DFT results

I-Cu2WS4 / vdW-DF3-opt1 / calculated band gap: 1.39 eV [observed: band gap = 2.1 eV (powder, diffuse reflectance)]
Ta2PtAl3 in P63/mmc / HSE / calculated band gap: 0.00 eV